First-principles data

When Ag5O6I (#167) is calculated with DFT-PBEsol, the lattice constant a is 5.829 Å and the cell length c is 32.56 Å. When it is measured, a = 5.937, c = 32.147 Å (diffraction).
We ran r2SCAN+D3(BJ)-ATM on HfSnGeSiO8 (#44) and found that its effective mass of electrons is 0.33 m_e.
When the orthorhombic dicalcium stannide (001) surface (film 9.6 angstroms in thickness) is calculated with PET-OMAD-S (machine-learned potential), the surface energy γ is 0.9 J/m^2.
We ran DFT-PBE on the Sc2Ni2In (100) surface (#127) (film 10.6 angstroms in thickness) (remark: doubtful) and found that its N(E) within ~0.2 eV of E_F is 0.645 states/eV per atom.
When Hg2ZnSeTe2 (#44) is calculated with PET-MAD-S 1.6 (machine-learned potential), the formation energy per atom is -0.4 eV per atom.
We ran DFT-PBEsol on Hf3C2N (#12) and found that its lattice constant a is 5.593 Å, its lattice parameter b is 9.698 Å and its cell length c is 3.233 Å.
We ran PBE+D3(BJ) on K4P3 (Cmcm) and found that its formation energy per atom is -0.5 eV per atom.
We ran MACE-MPA-0 (machine-learned potential) on MgZnSi2O6 (R3) and found that its formation energy per atom is -2.5 eV per atom.
When the (110) surface of bct Sn (I4/mmm) (15.1 Å film) is calculated with DFT-PBE, the vacuum work function is 4.0 eV. When Sn (β (white), I41/amd) is measured, the work function is 4.42 eV (photoelectric).
When the NiAs-type chromium monotelluride (10-10) surface (film 10.7 angstroms in thickness) is calculated with DFT-PBE, the average nearest-neighbor distance is 2.834 Å, the film thickness (nucleus to nucleus) is 9.572 Å and the minimum distance between any two atoms is 2.829 Å.
We ran DFT-r2SCAN on a 2D form of Cr3AlO4Cl4 (#38) (2 monolayers) (remark: doubtful) and found that its ionization potential (IP) is 6.4 eV.
We ran DFT (LDA) on Cd at the Li position in layered α-lithium aluminum oxide (sublattice concentration 1/16) and found that its energy of substitution is 7.4 eV.
When a neutral vacant In site in Li2LuIn (#225) (32-atom simulation cell) is calculated with DFT-PBE, the N(E) within ~0.4 eV of E_F is 0.394 states/eV per atom.
We ran PBE+D3(BJ) on a neutral vacant O site in Ge2CO2 (#119) (25-atom simulation cell) and found that its theoretical max. energy gap near E_F is 1.163 eV and its theoretical energy gap between occupied and unoccupied states is 1.163 eV.
When a neutral Al antisite on the Cu site in 2H delafossite cuprous aluminate (32-atom simulation cell) is calculated with DFT-PBEsol, the mean outward NN displacement Δr around the defect is 0.026 Å and the greatest distance moved by any host atom is 0.026 Å.
We ran DFT-PBEsol on the CsMnP (100) surface (#129) (film 5.7 angstroms in thickness) and found that its surface energy γ is 0.6 J/m^2.
We ran DFT (LDA) on the ordered PbZr0.5Ti0.5O3 (010) surface (#38) (film 12.0 angstroms in thickness) and found that its EA is 3.5 eV.
We ran HSE06@PBE on a 2D form of gallium(II) sulfide (#166) (2 monolayers) and found that its EA is 3.5 eV.
When the (10-10) surface of TiVC2 (R-3m) (5.2 Å film) is calculated with DFT-PBE, the surface energy γ is 3.6 J/m^2.
When the (100) surface of TiW4 (C2/m) (19.2 Å film) is calculated with PET-OMat-S (machine-learned potential), the surface energy γ is 3.3 J/m^2.
We ran optB88-vdW on the Pt2Ge3 (001) surface (#62) (film 9.3 angstroms in thickness) and found that its vacuum work function is 4.8 eV.
We ran DFT-HSE06 on the GeSc2SeTe3 (010) surface (#44) (film 11.6 angstroms in thickness) and found that its theoretical energy gap is 1.0 eV.
When As at the S position in a sheet of ordered WSe1.5S0.5 (x_As = 16.7%) is calculated with DFT-PBEsol, the thickness excluding van der Waals radii is 3.486 Å, the doped-site bond distance d_avg, averaged over the 3 nearest neighbours is 2.562 Å and the relative change in area per atom is 0.229 %.
When a neutral As antisite on the In site in ordered Al0.75In0.25P0.25As0.75 (#38) (32-atom simulation cell) is calculated with DFT-PBEsol, the mean outward NN displacement Δr around the defect is -0.005 Å and the greatest distance moved by any host atom is 0.014 Å.